Simulation summary

## YCoGa₄ (space group Pmma)
r²SCAN results
ΔHf: -0.46 eV/atom

## PbFCl-type BaBrF
r2SCAN+rVV10 results
crystallographic density Dx: 5.24 g/cm³
energy relative to competing phases: -70 meV atom⁻¹
cohesive energy: 5.01 eV/atom
lab value: density 4.96 g/cm³ (291 K)

## MnCrTeSeI (space group Pnma)
r2SCAN+rVV10 results
crystallographic density Dx: 5.62 g/cm³
cohesive energy: 3.45 eV/atom

## NaW₂O₆ (space group P4/mmm)
GGA-PBE results
ΔHf: -2.17 eV/atom

## Cd4GaSbTe4 (space group R3m)
r2SCAN+D3 results
cell volume per atom: 33.3 Å3/atom

## CoTiCl₅ (space group C2/m)
r2SCAN+U results
crystallographic density Dx: 2.79 g/cm³
energy relative to competing phases: 10 meV atom⁻¹

## MgScO(BO₃) (space group C2/m)
GGA-PBE results
ΔHf: -2.92 eV/atom

## Na2S3 (space group Cmc21)
r2SCAN+rVV10 results
bulk modulus B0: 29 GPa

## Bi2ScTe3Cl3 (space group R-3)
r2SCAN+rVV10 results
crystallographic density Dx: 5.48 g/cm³
cohesive energy: 3.46 eV/atom

## HgPSe3 (space group P-31m)
r2SCAN+rVV10 results
ΔHf: -0.17 eV/atom

## Ag₃V₂F₁₄ (space group P1̄)
r2SCAN+U results
crystallographic density Dx: 4.02 g/cm³
energy relative to competing phases: 23 meV atom⁻¹

## kesterite-type Cu₂ZnSiTe₄
HSE results
theoretical VBM–CBM gap: 1.27 eV
lab value: Cu2ZnSiTe4 (stannite, I-42m): band gap 1.47 eV (300 K, direct)

## Mn₃Co₆Ge₂As (space group I4/mmm)
r²SCAN results
largest atom-resolved magnetic moment: 3.29 μB
saturation magnetization: 1.34 T
spin polarization ratio at the Fermi energy (absolute value): 97 %
energy gain of the FM state over the most stable alternative spin configuration: 132 meV per magnetic atom

## PtB (space group P6̄m2)
GGA-PBE results
cell volume per atom: 11.8 Å3/atom
lab value: PtB (P63/mmc): volume 9.91 Å³/atom (diffraction)

## Cr₂RhPt₅ (space group I4/mmm)
GGA-PBE results
largest atom-resolved magnetic moment: 2.62 μB
saturation magnetization: 0.47 T
spin polarization ratio at the Fermi energy (absolute value): 50 %
energy gain of the FM state over the most stable alternative spin configuration: 20 meV per magnetic atom

## Li₃Cr₃V₂S₈ (space group P3̄m1), transition: Curie
r2SCAN+rVV10 fit to orders, mean field results
Curie temperature TC in the mean-field approximation (energy-mapping method): 761 K

## Ti₄WSi₃ (space group P6̄c2), no spin
GGA-PBE results
crystallographic density Dx: 6.20 g/cm³
cohesive energy: 6.08 eV/atom
DOS at EF: 0.75 per eV per atom

## Sr₄SiI₄ (space group C2/m)
r2SCAN+rVV10 results
ΔHf: -1.51 eV/atom

## C3O3N3Cl3 (space group R32)
r2SCAN+D4 results
crystallographic density Dx: 1.90 g/cm³
energy relative to competing phases: 319 meV atom⁻¹

## CsMnF₄ (space group P1)
r2SCAN+U results
theoretical VBM–CBM gap: 2.18 eV

## BaPt (space group Fm-3m)
HSEsol results
ΔHf: -0.64 eV/atom

## KMgGeSe₃ (space group Cm)
GGA-PBE results
crystallographic density Dx: 3.67 g/cm³
cohesive energy: 3.23 eV/atom

## Na₇Mn₂Cl₈F₃ (space group R3̄m)
a learned potential, on a structure that the potential relaxed and DFT didn't results
V_MLIP (MLIP-relaxed geometry, not DFT-relaxed): 20.12 Å3/atom
ΔEf with both energy and relaxation from an ML potential instead of DFT: -2.234 eV/atom
MLP-predicted formation energy with respect to competing phases for a structure relaxed by the MLP only, without DFT: 60 meV atom⁻¹

## CrOF (space group Pmn2₁), element: Cr
r2SCAN+U+V results
average Hubbard interaction ⟨U⟩ by the linear-response (LR) method at the r2SCAN level: 5.93 eV
average metal–ligand intersite Hubbard V from linear response (r2SCAN): 1.18 eV